DFT results

[HSEsol] Ta4WRe in P4/mmm: electronic density of states near the Fermi level (within about 0.2 eV) = 0.527 states/eV per atom
[rVV10] GaBr2I in C2/m (remark: doubtful): orientationally averaged effective hole mass (harmonic average) = 4.750 m_0
[MACE-MPA-0 (machine-learned potential)] Nb4MoC2N3 in P-6m2: E_f = -0.68 eV/atom
[DFT-r2SCAN] Sr2AlO3H in I4mm: calculated energy gap = 4.29 eV
[DFT-PBEsol] In3BAs3Sb in Pmm2 (remark: without LO-TO splitting): ω_max(Γ) = 536 1/cm
[DD-r2SCANH] Cs2Li2SnO4 in C2/m: calculated smallest direct gap = 5.798 eV
[DFT-r2SCAN] YVO4 in I41/amd: calculated density = 4.229 g/cm³, mean nearest-neighbour (NN) spacing = 1.810 Å, a = 7.131 Å, c-axis lattice parameter = 6.296 Å, average distance from Y to its 8 nearest neighbors = 2.370 Å; vs experimental value: density 4.23 g/cm³ (zircon, single crystal), a = 7.116, c = 6.287 Å (powder XRD)
[DFT-PBEsol] KLa2NbO6 in C2/m: lowest optical phonon frequency at Γ (imaginary shown as negative) = 93.49 1/cm
[SOGGA] CdSb-type ZnAs, uniaxially strained by -1.6% along [010]: calculated smallest direct gap = 0.648 eV
[r2SCAN50] Ba2Ag5LaSe5S in Cm, (010)-plane biaxial strain: -0.5%: calculated smallest direct gap = 4.678 eV
[DFT-HSE06] AgZr2Sn in I4/mmm: E_f = -0.34 eV/atom
[DFT-PBEsol] ZrGa2 in P6/mmm, shear strain of +3% between the [0001] and [11-20] directions: calculated energy gap = 0.00 eV
[DFT-HSE06] KRbLaYTe4 in P2/m, (001)-plane biaxial strain: +0.8%: cell volume per atom = 39.0 Å3/atom
[DFT-r2SCAN] Ga2AlAs3 in I-4m2 (remark: without LO-TO splitting): ω_max(Γ) = 381 1/cm
[DFT-PBEsol] FeRu2In in R-3m: calculated density = 10.72 g/cm³, mean nearest-neighbour (NN) spacing = 2.654 Å, a = 4.338 Å, c-axis lattice parameter = 10.63 Å, average distance from the Fe site to its 8 nearest neighbors = 2.657 Å
[DFT-r2SCAN] K2Pd3Se4 in Fmmm (remark: without LO-TO splitting): ω_max(Γ) = 251 1/cm
[DFT-PBEsol] Mg2Cd3HgSe6 in P3m1: single-crystal elastic constant C13 = 35.12 GPa, single-crystal elastic constant C33 = 77.25 GPa, single-crystal elastic constant C44 = 12.95 GPa, Poisson's ratio from the Hill-averaged bulk and shear moduli = 0.364, speed of sound (longitudinal, polycrystalline) = 3.628 km/s, shear sound speed (polycrystalline) = 1.677 km/s
[DFT-HSE06] ZrRuIr6 in P4/mmm: electronic density of states near the Fermi level (within about 0.2 eV) = 0.604 states/eV per atom
[DFT-r2SCAN] MoGeO2 in R-3m, -3% strain along [11-20], no Poisson relaxation (remark: doubtful): electronic density of states near the Fermi level (within about 0.2 eV) = 0.315 states/eV per atom, energy difference ΔE with respect to the unstrained lattice = 8.873 meV/atom
[DFT-PBEsol] Mn3Si in Pm-3n, lattice fixed to that of Mo3Si: electronic density of states near the Fermi level (within about 0.2 eV) = 1.975 states/eV per atom, spin polarization around the Fermi energy = 3.68 %, maximum local spin moment = 2.455 Bohr magnetons; vs experimental value: unstrained Mn3Si (Heusler type, Fm-3m): ordered moment 2 μB (for Mn, Mn I site, approximate)
[WC] ordered Si0.5Ge0.5 in P-6m2, pressure: 3 GPa: calculated smallest direct gap = 0.548 eV
[DFT-r2SCAN] Cs2ScCl5 in P4/mmm (remark: doubtful): average electron effective mass = 2.73 m_0
[PBEsol+DMFT] V2Co3Al in P4/mmm: largest persistent d-electron local moment in the paramagnet = 0.884 Bohr magnetons, max. d-shell μ_inst = 1.911 Bohr magnetons, effective mass enhancement = 2.045
[DFT-HSE06] Heusler FeCo2Ge in Fm-3m, +2.4% strain along [110], no Poisson relaxation: calculated energy gap = 0.00 eV